At the HISS level, TaGe2 in I4/mmm shows a volume of 15.8 Å³ per atom. Measurements on TaGe2 (P6222) find a volume of 15.79 Å³/atom (diffraction). At the r2SCAN level, GdSnO in P4/nmm shows a volume of 20.9 Å³ per atom.